Simulation summary

Task: estimate the DSH result for tetragonal Al1 Ga2 P3 (I-4m2).
Answer: computed band gap 2.32 eV

Task: estimate the hybrid DFT (HSE06) result for tetragonal Ag2 Ca1 In1 (P4/mmm).
Answer: computed band gap 0.00 eV

Task: estimate the hybrid DFT (HSE06) result for Pb4ZnSe2Te3 (R3m).
Answer: computed band gap 0.96 eV

Task: estimate the hybrid DFT (HSE06) result for rhombohedral As1 Ba2 I1 (R3m).
Answer: computed band gap 2.06 eV

Q: What does DFT (PBEsol) give for rhombohedral B7 N1 P6 (R3) (constrained to the B7NAs6 lattice)?
A: The computed band gap is 1.58 eV.

Q: What does hybrid DFT (HSE06) give for tetragonal Ag1 Cd1 Ge1 Na1 Se4 (I-4)?
A: The computed band gap is 1.82 eV.

Q: What does hybrid DFT (HSE06) give for CuAg2In (I4/mmm)?
A: The computed band gap is 0.00 eV.

Task: estimate the HSEsol result for HfZr3Se6Te2 (P3m1) (-0.75% biaxial strain in the (0001) plane).
Answer: computed band gap 0.00 eV

Q: What does DFT (PBEsol) give for Ga8NP7 (P-4m2)?
A: The computed band gap is 0.57 eV.

Q: What does DD-RSH-CAM give for InAl3Sb2P2 (P3m1)?
A: The computed band gap is 0.80 eV.

Q: What does DFT (PBEsol) give for CsLiPdH2 (I4mm)?
A: The computed band gap is 0.15 eV.

Q: What does DFT (PBEsol) give for SnGeSTe (Pm) (+1% biaxial strain in the (100) plane)?
A: The computed band gap is 0.00 eV.

Task: estimate the DFT (PBEsol) result for tetragonal Mg2 Ni1 Rh1 (P4/mmm).
Answer: computed band gap 0.00 eV

Task: estimate the GW (G0W0 from HSE06) result for cubic Al1 N1 (F-43m) (-3% strain applied along the [110] axis).
Answer: computed band gap 5.14 eV
As measured, unstrained Al1 N1 (zincblende, F-43m) has a band gap of 5.34 eV.

Q: What does optB88-vdW give for rhombohedral Al1 In4 P1 Sb4 (R3m)?
A: The computed band gap is 0.00 eV.

Task: estimate the DFT (r2SCAN) result for hexagonal Ag1 Nb1 Ru1 (P63/mmc).
Answer: computed band gap 0.00 eV

Task: estimate the hybrid DFT (HSE06) result for orthorhombic Al3 Cu3 Hf3 Ir2 Ni1 (Imm2).
Answer: computed band gap 0.00 eV

Task: estimate the rev-vdW-DF2 result for tetragonal Ge1 Si3 Ta1 W1 (P4mm).
Answer: computed band gap 0.00 eV

Q: What does hybrid DFT (HSE06) give for monoclinic O8 Pb2 Si1 Sn1 (C2/m)?
A: The computed band gap is 1.33 eV.

Task: estimate the HSE12 result for IrSn2 (Fm-3m).
Answer: computed band gap 0.00 eV
Experiment gives it a band gap of 0 eV (a metal, no gap).

Q: What does hybrid DFT (HSE06) give for orthorhombic Hf1 Pd5 (Cmmm)?
A: The computed band gap is 0.00 eV.

Q: What does hybrid DFT (HSE06) give for tetragonal Mg2 Pb1 Sb4 Si1 (I-4) (biaxially strained by -0.8% in the (001) plane)?
A: The computed band gap is 0.65 eV.

Q: What does DFT (r2SCAN) give for YPd2Si2 (I4/mmm)?
A: The computed band gap is 0.00 eV.
Measurements on it find a band gap of 0 eV (a metal, no gap).

Q: What does MS2 give for cubic Bi1 Li1 Ru1 Zr1 (F-43m) (constrained to the LiZrRuSb lattice)?
A: The computed band gap is 1.08 eV.

Q: What does rMS-RPBEl give for Ga2AlBN4 (R3m)?
A: The computed band gap is 2.90 eV.

Q: What does hybrid DFT (HSE06) give for tetragonal Au4 La3 Lu1 O4 (I4mm) (remark: doubtful: the gap is so narrow that the bands may be crossed or inverted)?
A: The computed band gap is 0.02 eV.

Task: estimate the M06 result for akimotoite (MgSiO3) (R-3) (-1.5% strain applied along the [1-100] axis).
Answer: computed band gap 9.30 eV
Measurements on unstrained MgSiO3 (enstatite, Pbca) find a band gap of 8.8 eV (300 K, normal-incidence specular reflectance).

Task: estimate the hybrid DFT (HSE06) result for tetragonal Al1 Ga2 N3 (I-4m2) (+1.6% strain applied along the [110] axis).
Answer: computed band gap 3.68 eV
Experimentally, Al1 Ga2 N3 (alloy, P63mc) has a band gap of 4.09 eV (film, photoluminescence peak).

Q: What does hybrid DFT (HSE06) give for tetragonal Ga1 Ta1 W2 (P4/mmm)?
A: The computed band gap is 0.00 eV.

Task: estimate the hybrid DFT (HSE06) result for SrLaAuGa (F-43m) (on the lattice of CaLaAuGa).
Answer: computed band gap 0.00 eV

Task: estimate the PBEsol+U+SOC result for rhombohedral Cl3 Na1 Zn1 (R-3).
Answer: computed band gap 4.14 eV

Task: estimate the DFT (r2SCAN) result for orthorhombic In1 N3 Sc2 (Immm) (pressurized to 5 GPa).
Answer: computed band gap 1.54 eV